Simulation summary

In experiments on NbAs (I41md), the bulk modulus is 180 GPa (tetragonal, high-pressure XRD). With DFT-r2SCAN, we obtain for NbAs (space group I4_1md) a bulk modulus of 172 GPa. Calculations on cinnabar HgTe (space group P3121) (on the lattice of CdTe) with DFT-PBEsol yield a lowest optical phonon at the zone centre (negative if imaginary) of 18.73 cm⁻¹. Calculations on rock-salt TiN with DFT (LDA) yield a density of states within about 0.2 eV of the Fermi level of 0.406 states/eV per atom and a mean Fermi velocity of 7.271 10⁵ m/s. Measurements on SnS (Pnma) find a volume of 24.31 Å³/atom (diffraction). With RPBE, we obtain for SnS (space group F-43m) a volume of 36.2 Å³ per atom. Calculations on CdHgSeTe (space group R3m) with DFT-HSE06 yield a calculated smallest direct gap of 0.416 eV. With DFT-PBEsol, we obtain for TaLaN2O (space group Fmmm) an energy of formation of -2.08 eV per atom. Calculations on Hg2PBr (space group R3m) with SevenNet-l3i5 (machine-learned potential) yield a volume of 32.4 Å³ per atom. With DFT-r2SCAN, we obtain for In4O4SeS (space group P-6m2) an energy of formation of -1.35 eV per atom. Calculations on WVHfN3 (space group P3m1) (under 4.5 GPa pressure) with DFT-PBE (remark: doubtful: the cell's symmetry or starting geometry may have kept it from a lower structure) yield a density of states within about 0.2 eV of the Fermi level of 0.531 states/eV per atom. When InCuTe2 (chalcopyrite, I-42d) at ambient pressure is measured, the density is 6.1 g/cm³. Calculations on CuAu-type InCuTe2 (under 2 GPa pressure) with DFT-PBEsol yield a lattice constant a of 4.331 Å, a lattice constant c of 6.098 Å, a density of 6.294 g/cm³, a mean distance to the nearest neighbour of 2.591 Å and a mean distance from the Te site to its 4 nearest neighbours of 2.654 Å. Calculations on SnSi3O8 (space group C2) with SevenNet-0 (machine-learned potential) (remark: without LO-TO splitting) yield a top optical phonon of 1144 cm⁻¹. With DFT-r2SCAN, we obtain for NbTaO5 (space group Pmn2_1) (uniaxial [001] strain of +3%) a longest distance from O to its first shell of neighbours of 2.305 Å and a mean transverse strain of -0.989 %. Calculations on ZnSiN2 (space group R3m) (biaxially strained by +0.5% in the (0001) plane) with DFT-PBE yield an energy relative to the unstrained cell of 0.591 meV/atom and a mean in-plane stress, positive in tension of 1.896 GPa. Calculations on Sn2Cu3Ni3 (space group R-3m) (under 4 GPa pressure) with DFT-PBE yield a volume of 13.4 Å³ per atom. Calculations on monoclinic HfO2 with DFT-PBE yield a hole mass (harmonic mean over directions) of 2.401 m_e. With DFT-PBE, we obtain for ZnHgSSe (space group R3m) (uniaxial [0001] strain of -1.2%) an energy relative to the unstrained cell of 0.918 meV/atom and a uniaxial stress, positive in tension of -0.884 GPa.